First-principles data

With r2SCAN, we obtain for CSn7 (space group No. 215) a formation enthalpy of 0.41 eV per atom.
Calculations on Co2AlSi2 (space group P-3m1) (+1% biaxial strain in the (0001) plane) with PBEsol yield a near-Fermi-level density of states (DOS, window half-width ≈ 0.2 eV) of 0.308 states/eV per atom, a strain energy of 2.804 meV per atom and a half-trace of the in-plane stress tensor (compression negative) of 3.626 GPa.
With HSE06, we obtain for CdHf (space group No. 129) (remark: doubtful) a ⟨vF⟩ of 6.057 10⁵ m/s.
With PBEsol on HSE06 bands with spin–orbit coupling, we obtain for Al2InN3 (space group No. 119) a μh (⊥ c, 300 K) of 22.98 cm² V⁻¹ s⁻¹, a hole mobility parallel to c at T = 300 K of 19.72 cm² V⁻¹ s⁻¹, an average hole mobility in the strained plane at 300 K of 22.98 cm² V⁻¹ s⁻¹ and a hole mobility perpendicular to the strained plane at 300 K of 19.72 cm² V⁻¹ s⁻¹.
Calculations on lead metavanadate (space group No. 162) with r2SCAN yield a cell volume per atom of 12.6 Å3/atom.
Calculations on CaMgSSe (space group No. 38) with r2SCAN yield a formation enthalpy of -1.88 eV per atom.
With r2SCAN, we obtain for AsBrSr2 (space group No. 166) ((0001)-plane biaxial strain: +1.2%) a strain perpendicular to the (0001) plane of -1.001 %.
Calculations on AgIn2Ir (space group No. 47) (in the unit cell of IrRhIn2) with r2SCAN yield a calculated bandgap energy of 0.00 eV.
Experimentally, Ge2Mn2Y (I4/mmm) has an ordered moment of 2.23 μB (for Mn, 2 K, neutron powder diffraction). Calculations on Ge2Mn2Y (space group No. 139) with r2SCAN yield a near-Fermi-level density of states (DOS, window half-width ≈ 0.4 eV) of 0.490 states/eV per atom, a spin polarization ratio near the Fermi energy of -40.40 % and a largest on-site spin moment of 3.809 μB.
With r2SCAN, we obtain for ordered Hf0.75Zr0.25C (space group No. 123) a cell volume per atom of 12.6 Å3/atom.
Calculations on Br6CsLaNa2 (space group No. 146) with r2SCAN (remark: doubtful) yield a hole conductivity effective mass (directional harmonic mean) of 2.325 m0.
With LDA, we obtain for CsCl-type SrTe (space group Pm-3m) (remark: doubtful: it includes the strain energy of another functional's geometry) a relative energy (rocksalt phase = 0) of 213.9 meV per atom.
With LDA, we obtain for Ag4InY (space group No. 216) (remark: doubtful: the average over energy may be far from the value at the Fermi level itself, and can even change the other way) a near-Fermi-level density of states (DOS, window half-width ≈ 0.2 eV) of 0.141 states/eV per atom.
Calculations on ordered ScSi0.5Ge0.5Te3 (space group No. 146) with rVV10 yield an incompressibility of 28 GPa.
Calculations on ordered In0.5Al0.25Ga0.25As0.5Sb0.5 (space group No. 6) with HSE06 yield a cell volume per atom of 28.6 Å3/atom.
Calculations on FeAu2Cu (space group P4/mmm) with HSE06 yield an incompressibility of 131 GPa.